Simulation summary

Task: estimate the PBEsol result for Ir3Ni3Cd2 intermetallic (space group #47).
Answer: cell volume per atom 13.8 A^3/atom

When TiFe2Sn (Fm-3m) is measured, the volume is 13.96 Å³/atom (diffraction).
Q: What does SCAN give for Heusler TiFe2Sn (space group Fm-3m)?
A: The cell volume per atom is 13.4 A^3/atom.

Task: estimate the PBEsol result for Mg4La4Al3CdIn4 (space group #215).
Answer: cell volume per atom 24.6 A^3/atom

Task: estimate the MACE-MPA-0 (machine-learned potential) result for Sc2SbSe (space group R-3m) (-3.6% biaxial strain in the (11-20) plane).
Answer: cell volume per atom 21.9 A^3/atom

Q: What does PBEsol give for Au6In2SnSb (space group P-6m2)?
A: The cell volume per atom is 21.4 A^3/atom.

Q: What does r2SCAN+D3(BJ) give for In6Se5S (space group #156)?
A: The cell volume per atom is 29.0 A^3/atom.

Q: What does r²SCAN give for Ge3Si4C3 (space group Cm) (+1% biaxial strain in the (100) plane)?
A: The cell volume per atom is 14.5 A^3/atom.

Q: What does SCAN+rVV10 give for lead manganese fluoride (PbMn2F6) (space group #162) (spins alternating (0001) planes)?
A: The cell volume per atom is 15.1 A^3/atom.

Task: estimate the MACE-MPA-0 (machine-learned potential) result for Cd3BeS2Te2 (space group Pm).
Answer: cell volume per atom 27.7 A^3/atom

Q: What does SCAN give for cubic double perovskite Ba2LuBiO6?
A: The cell volume per atom is 15.5 A^3/atom.

Experiment gives IrSn4 (I41/acd) a volume of 22.66 Å³/atom (diffraction).
Task: estimate the PBEsol result for PtSn4-type IrSn4.
Answer: cell volume per atom 22.8 A^3/atom

Q: What does OFR2 give for palladium silicide (Pd6Si) (space group #123) (at 6 GPa)?
A: The cell volume per atom is 14.4 A^3/atom.

Task: estimate the BEEF-vdW result for TiAgZn6 (space group P4/mmm).
Answer: cell volume per atom 15.7 A^3/atom

Task: estimate the vdW-DF2 result for LaMo2SiGeC (space group P4mm).
Answer: cell volume per atom 18.0 A^3/atom

Task: estimate the PBEsol result for BaNi2Si (space group Pmmn).
Answer: cell volume per atom 19.4 A^3/atom

Q: What does r²SCAN give for SnMn2F6 (space group P-31m)?
A: The cell volume per atom is 15.0 A^3/atom.